DFT results

PBEsol predicts that LaNiReO6 (P21/m) has a cell volume per atom of 12.5 Å^3/atom.
r2SCAN+U gives orthorhombic NiVO<sub>3</sub> (Cmcm) a cell volume per atom of 13.7 Å^3/atom.
r2SCAN predicts that Mn2 P2 Y1 (#139) has a cell volume per atom of 16.1 Å^3/atom.
r2SCAN+U gives monoclinic Cs<sub>2</sub>FeO(PO<sub>4</sub>) (Cc) a cell volume per atom of 20.1 Å^3/atom.
HSE06+D3 predicts that monoclinic LiAuS<sub>2</sub> (C2/m) has a cell volume per atom of 18.5 Å^3/atom.
PBE gives cubic Mg<sub>2</sub>IrSn (F-43m) a cell volume per atom of 17.8 Å^3/atom.
r2SCAN predicts that monoclinic Ni<sub>4</sub>PdPt (C2/m) has a cell volume per atom of 12.2 Å^3/atom.
r2SCAN+rVV10 predicts that CaY2ThTe6 (Pmc21) has a cell volume per atom of 31.3 Å^3/atom.
r2SCAN+U predicts that Ca2CoFeO6 (P-1) has a cell volume per atom of 10.6 Å^3/atom.
r2SCAN+D4 gives alpha-Ag<sub>2</sub>CO<sub>3</sub> a cell volume per atom of 12.7 Å^3/atom. When Ag2CO3 (P21/m) is measured, the volume is 12.57 Å³/atom (diffraction).
r2SCAN predicts that orthorhombic InSb (Pmma) has a cell volume per atom of 28.0 Å^3/atom. Experiment gives InSb (F-43m) a volume of 33.85 Å³/atom (diffraction).
r2SCAN gives tetragonal CaGeN (P4/nmm) a cell volume per atom of 15.9 Å^3/atom.